Calculated properties

| compound | functional | volume [Å³ per atom] | measured |
|---|---|---|---|
| y-Y2Si2O7 | r2SCAN+rVV10 | 13 | volume = 12.79 Å³/atom (diffraction) |